Simulation summary

At the r2SCAN meta-GGA level, In2Ca2O5 [Pmm2] shows a lowest optical phonon at the zone centre (negative if imaginary) of 81.42 cm⁻¹.
According to DFT (PBE), Ti2SrSnO6 [Fm-3m] has an electron effective mass of 0.58 electron masses.
At the DFT-LDA level, PtGa2 [P4/mmm] shows a volume of 17.4 Å³ per atom. Measurements on PtGa2 (Fm-3m) find a volume of 17.21 Å³/atom (diffraction).
According to PET-OMAD-S (machine-learned potential), ordered NiSi0.25Ge0.75 [Pm] has a volume of 12.8 Å³ per atom.
According to DFT (PBE), InAlN2 [P-6m2] (at 4 GPa) has a computed band gap of 0.75 eV. When Al0.5In0.5N (alloy, wurtzite, P63mc) is measured, the optical gap is 2.56 eV (film, sputtered on sapphire, degenerate n-type 10^20-10^21 cm-3, Burstein-Moss shifted).
According to DFT (PBEsol), AlCoW [P3_112] has a volume of 13.3 Å³ per atom.
At the r2SCAN meta-GGA level, ordered In0.5Al0.5As0.5Sb0.5 [R3m] shows a density of states within about 0.2 eV of the Fermi level of 0.019 states/eV per atom.
At the DFT (PBEsol) level, TaVN2 [P4/mmm] (at 2.5 GPa) shows a lattice constant a of 3.004 Å, a lattice constant c of 4.236 Å, a density of 11.29 g/cm³ and a mean distance to the nearest neighbour of 2.118 Å.